Q: What does HSE06 give for lead cadmium sulfide (Pb₂CdS₃) (space group I4/mmm, #139) (+1.5% biaxial strain in the (110) plane)?
A: The mean atomic volume is 25.7 Å³/atom.

Task: estimate the LDA result for Ca₄SnGeTe₆ (space group C2/m, #12).
Answer: mean atomic volume 29.8 Å³/atom

In experiments on AgBiTe2 (P-3m1), the volume is 29.89 Å³/atom (diffraction).
Task: estimate the PBEsol result for silver bismuth telluride (AgBiTe₂) (space group P4/mmm, #123).
Answer: mean atomic volume 28.5 Å³/atom

Q: What does PBEsol give for gallium tantalum bismuth oxide (Ga₂TaBiO₈) (space group Cmmm, #65) (at 6 GPa)?
A: The mean atomic volume is 11.0 Å³/atom.

Task: estimate the r²SCAN result for intermetallic Pd₃Zn₈ (space group C2/m, #12).
Answer: mean atomic volume 13.9 Å³/atom

Experimentally, InBi (P4/nmm) has a volume of 29.88 Å³/atom (diffraction).
Task: estimate the LDA result for InBi (space group Fm-3m).
Answer: mean atomic volume 29.1 Å³/atom

Q: What does r²SCAN give for AlBAs₂ (space group R3m, #160)?
A: The mean atomic volume is 18.2 Å³/atom.

Task: estimate the PBEsol result for manganese iron boride (MnFe₃B₄) (space group Cm, #8).
Answer: mean atomic volume 7.8 Å³/atom

Task: estimate the r²SCAN result for Hg₂PoTe (space group P4/mmm, #123).
Answer: mean atomic volume 29.4 Å³/atom

Task: estimate the WC result for Ge₅C₃ (space group P4̄m2, #115).
Answer: mean atomic volume 14.9 Å³/atom

Q: What does AM05 give for gold germanide (Au₃Ge) (space group Pmmn, #59)?
A: The mean atomic volume is 17.1 Å³/atom.

As measured, ZnO (P63mc) has a volume of 11.90 Å³/atom (298 K, diffraction).
Task: estimate the PBEsol result for zinc oxide (ZnO) (space group Pm3̄m, #221).
Answer: mean atomic volume 9.2 Å³/atom

When CuSbS2 (Pnma) at ambient pressure is measured, the volume is 20.70 Å³/atom (diffraction).
Q: What does r²SCAN give for chalcostibite CuSbS2 (space group Pnma) (at 1.5 GPa)?
A: The mean atomic volume is 20.3 Å³/atom.

Q: What does PET-MAD-S 1.6 (machine-learned potential) give for Au₂CdGeSe₃Te (space group Cm, #8)?
A: The mean atomic volume is 26.7 Å³/atom.

Task: estimate the PBEsol result for In₅GaP₄Sb₂ (space group Cm, #8) (-1.6% biaxial strain in the (001) plane).
Answer: mean atomic volume 26.7 Å³/atom

Task: estimate the HSE06 result for CsNa₂SbSe₄ (space group I4̄2m, #121) (+0.8% uniaxial strain along [100]).
Answer: mean atomic volume 34.4 Å³/atom

Q: What does PBEsol give for sodium scandium cobalt oxide (Na₂ScCoO₄) (space group P2/m, #10)?
A: The mean atomic volume is 10.4 Å³/atom.

Task: estimate the PET-OMAD-S (machine-learned potential) result for intermetallic TaV₃Cu₂ (space group C2/m, #12).
Answer: mean atomic volume 13.2 Å³/atom

Task: estimate the SevenNet-0 (machine-learned potential) result for Y2Pt3Pd3 (space group Pmmm) (+1% biaxial strain in the (001) plane).
Answer: mean atomic volume 17.8 Å³/atom

Q: What does HSE06 give for Cu₂In₂S₃Te (space group C2, #5) (at 3 GPa)?
A: The mean atomic volume is 22.6 Å³/atom.

Q: What does r²SCAN give for TlRbLa2O4 (space group P-6m2)?
A: The mean atomic volume is 19.5 Å³/atom.

Q: What does SG4 give for intermetallic V₇Ir (space group I4/mmm, #139)?
A: The mean atomic volume is 13.0 Å³/atom.

Q: What does PBEsol give for barium strontium copper oxide (Ba₃SrCu₄O₈) (space group Cm, #8) (+3% biaxial strain in the (010) plane)?
A: The mean atomic volume is 16.4 Å³/atom.

Task: estimate the SevenNet-0 (machine-learned potential) result for NbWCo10 (space group P312) (at 3 GPa).
Answer: mean atomic volume 11.5 Å³/atom